Simulation summary

Be2HgZnTe4 (P3m1)
functional: r2SCAN meta-GGA
calculated minimum direct band gap: 1.106 eV

SrCuSeF (P4/nmm), under uniaxial strain of +1% in the [110] direction
functional: HISS
calculated minimum direct band gap: 2.937 eV
total energy per atom referenced to zero strain: 0.369 meV per atom
axial stress under uniaxial loading (tensile positive): 0.641 GPa
experiment: SrCuSeF (P4/nmm): band gap = 2.8 eV (film, UV-vis-NIR optical transmission)

YVO₄ (Cmcm)
functional: SCAN
calculated minimum direct band gap: 3.696 eV
experiment: YVO4 (I41/amd): band gap = 3.8 eV

YGaN₂ (P2/m), cell parameters taken from ScGaN₂
functional: r2SCAN0
calculated minimum direct band gap: 3.099 eV

K₂TaNbO₆ (Imm2)
functional: DFT-LDA
calculated minimum direct band gap: 1.987 eV

SrTe (P6₃/mmc), +2.4% uniaxial deformation along [112̄0], cell otherwise fixed
functional: evGW0@r2SCAN
calculated minimum direct band gap: 3.674 eV
experiment: unstrained SrTe (Fm-3m): smallest direct gap = 3.6 eV (optical spectroscopy)

Cd₅Hg₃S₈ (P3m1), -2% (0001) biaxial strain
functional: HSE06 hybrid DFT
calculated minimum direct band gap: 1.207 eV
total energy per atom referenced to zero strain: 6.402 meV per atom
avg. in-plane stress (+ = tension): -2.008 GPa

ilmenite-type MgTiO₃, +3% (112̄0) biaxial strain
functional: HSE06 hybrid DFT
calculated minimum direct band gap: 5.118 eV
experiment: unstrained MgTiO3 (geikielite, R-3): band gap = 3.7 eV

ScAlN2 (P4/mmm), -2.4% biaxial strain in the (001) plane
functional: DD-r2SCANH
calculated minimum direct band gap: 1.548 eV

CaO₂ (Immm), at a pressure of 5 GPa
functional: r2SCAN-L
calculated minimum direct band gap: 2.540 eV

MgPb₂SnSe₄ (C2/m), at a pressure of 3 GPa
functional: optB88-vdW
calculated minimum direct band gap: 0.730 eV

Cs₂HgGeSe₄ (I4̄2m), under uniaxial strain of -1.2% in the [110] direction
functional: r2SCAN50+SOC
calculated minimum direct band gap: 4.720 eV

Ag₂CdSnS₂Se₂ (Fmm2)
functional: r2SCANh
calculated minimum direct band gap: 0.876 eV

Ga₅P₂As₂Sb (Imm2)
functional: DFT-LDA
calculated minimum direct band gap: 0.462 eV

Y₂WN₄ (Fddd)
functional: r2SCAN+D3(BJ)
calculated minimum direct band gap: 1.566 eV

Sr₂TiSnO₆ (C2/m)
functional: DD-r2SCANH
calculated minimum direct band gap: 5.659 eV

BaSrSc₂Se₆ (Cm)
functional: HSE12+SOC
calculated minimum direct band gap: 2.952 eV

GeSSe (I212121)
functional: DFT (PBEsol)
calculated minimum direct band gap: 1.759 eV

RbB2NbO6 (R-3), on the lattice of KB2NbO6
functional: GW (G₀W₀@HSE06)
calculated minimum direct band gap: 5.076 eV

Ba₃Al₂MoO₉ (P3̄m1), at a pressure of 6 GPa
functional: B3LYP+SOC
calculated minimum direct band gap: 3.471 eV

chalcopyrite BeSiN2 (I-42d)
functional: GW (G₀W₀@r2SCAN)
calculated minimum direct band gap: 5.078 eV

Al₃P₂As (P4̄m2)
functional: SCAN+rVV10
calculated minimum direct band gap: 1.741 eV

CdZnO₂ (P3m1)
functional: r2SCAN meta-GGA
remark: doubtful: the gap is so narrow that the bands may be crossed or inverted
calculated minimum direct band gap: 0.038 eV

MgZnO₂ (P3m1), under uniaxial strain of +1.5% in the [0001] direction
functional: M06-2X
calculated minimum direct band gap: 6.790 eV
experiment: MgZnO2 (alloy, P63mc): band gap = 4.5 eV (film)

GeSe₂ (I4̄2d), -3% (110) biaxial strain
functional: MN15
calculated minimum direct band gap: 4.173 eV
experiment: unstrained GeSe2 (P21/c): band gap = 2.5 eV (crystalline)

MgCd₂S₃ (P3m1)
functional: TASK
calculated minimum direct band gap: 3.071 eV

Hg2Zn2Se3Te (Cm), on the lattice of Cd2Zn2Se3Te
functional: HSE06 hybrid DFT
calculated minimum direct band gap: 0.756 eV

Cs₂KAlCl₆ (Fm3̄m)
functional: M08-SO
calculated minimum direct band gap: 8.333 eV

InAl₄Sb₅ (I4̄m2)
functional: HSE06 hybrid DFT
calculated minimum direct band gap: 1.656 eV
hole eff. mass (directional harmonic avg.): 0.196 mₑ
GH: 30.68 GPa
isotropic Young's modulus in the Voigt–Reuss–Hill (VRH) scheme: 77.32 GPa
single-crystal elastic constant C11: 100.1 GPa
single-crystal elastic constant C12: 22.00 GPa

ZrTeHI (R3m)
functional: DFT-LDA
calculated minimum direct band gap: 1.688 eV

HgBiOTe (C2)
functional: B1WC
calculated minimum direct band gap: 1.705 eV

SiTe₂ (Ibam), +1.5% (001) biaxial strain, out-of-plane dimension fixed
functional: HSE06+D3(BJ)
calculated minimum direct band gap: 0.722 eV
total energy per atom referenced to zero strain: 1.488 meV per atom
avg. in-plane stress (+ = tension): 0.479 GPa